First-principles data

CuAgB2H8 (P3m1) by DFT-PBEsol -> computed direct gap Eg,dir 2.529 eV
tetragonal BaTiO3 (P4mm), +1.6% biaxial strain in the (110) plane by PBEsol0 -> computed direct gap Eg,dir 4.299 eV; vs measured: unstrained BaTiO3 (P4mm): smallest direct gap 3.05 eV (298 K, optical absorption)
tetragonal La2ScTiO6 (P4/mmm, #123) by DFT-PBEsol -> V/N 12.5 Å³ per atom
D03 Cu3Al by DFT-r2SCAN -> V/N 12.1 Å³ per atom
TiW (Cmmm), +3.6% shear strain between [010] and [100] by PET-MAD-S 1.6 (machine-learned potential) -> total energy per atom referenced to zero strain 5.210 meV/atom, shear stress 2.901 GPa
SnSiO4 (Cmmm), +1.6% uniaxial strain along [100], other dimensions held by PBE0@PBE -> computed direct gap Eg,dir 4.515 eV
monoclinic Sc4InAlN6 (C2/m, #12) by PET-OMat-S (machine-learned potential) -> lowest optical-branch frequency at the BZ center (negative for an imaginary mode) 124.3 cm-1
trigonal Se, +0.5% biaxial strain in the (0001) plane by r2SCAN+D3(BJ) -> V/N 27.2 Å³ per atom; vs measured: unstrained Se (P3221): volume 27.10 Å³/atom (diffraction)
thortveitite-type In2Ge2O7 (C2/m), -0.5% uniaxial strain along [001] by PBE+D3(BJ) -> total energy per atom referenced to zero strain 0.130 meV/atom, tension-positive uniaxial stress -0.618 GPa
CsGeCl3 (Pm-3m), on the lattice of CsGeBr3 by DFT-r2SCAN -> computed direct gap Eg,dir 1.676 eV
HgMn3Te4 (P-3m1), no spin by DFT-PBE -> a-axis lattice constant 4.039 Å, lattice parameter c 13.06 Å, ρ 7.883 g cm⁻³, mean nearest-neighbor separation 2.660 Å
InAl3N4 (P3m1) by HSE06@PBE -> computed direct gap Eg,dir 2.334 eV
tetragonal HfSnSi2O8 (I-4m2, #119), +2% biaxial strain in the (110) plane by DFT-PBEsol -> perpendicular strain ε⊥ along the (110) normal -2.360 %
tetragonal CdCuO2 (P4/mmm, #123) by RPBE -> formation enthalpy -0.57 eV/atom
PbHgS2 (P3m1) by DFT-PBEsol -> ρ 8.578 g cm⁻³, mean nearest-neighbor separation 2.811 Å, a-axis lattice constant 4.037 Å, lattice parameter c 19.42 Å, average distance from the Hg site to its 6 nearest neighbors 2.766 Å
half-Heusler HoNiSb by DFT-PBE -> net magnetization 1.31 μB per atom
PtNi3GeSi3 (Pm) by DFT-PBEsol -> V/N 13.0 Å³ per atom
V2CP (P4/mmm) by DFT-PBE -> ρ 5.222 g cm⁻³, mean nearest-neighbor separation 2.254 Å, a-axis lattice constant 3.197 Å, lattice parameter c 4.508 Å, average distance from the P site to its 6 nearest neighbors 2.258 Å; vs measured: V2CP (P63/mmc): density 5.38 g/cm³
cubic WO3, +0.75% biaxial strain in the (110) plane by DFT-PBE -> V/N 14.2 Å³ per atom; vs measured: unstrained WO3 (P21/c): volume 13.22 Å³/atom (diffraction)
Sc2Te3, 2D sheet by DFT-HSE06 -> computed bandgap 1.15 eV
rhombohedral ZrVC2 (R-3m, #166), -1.2% uniaxial strain along [11-20] by DFT-PBE -> V/N 10.9 Å³ per atom
Cu3In2ScO6 (C2/m) by MACE-MPA-0 (machine-learned potential) -> formation enthalpy -1.67 eV/atom
orthorhombic ZrMoO6 (Pmm2, #25), -3% biaxial strain in the (100) plane by DFT-PBEsol (remark: doubtful) -> total energy per atom referenced to zero strain 24.20 meV/atom
In3Al3N4P2 (P3m1), at 6 GPa by MS2 -> computed bandgap 0.00 eV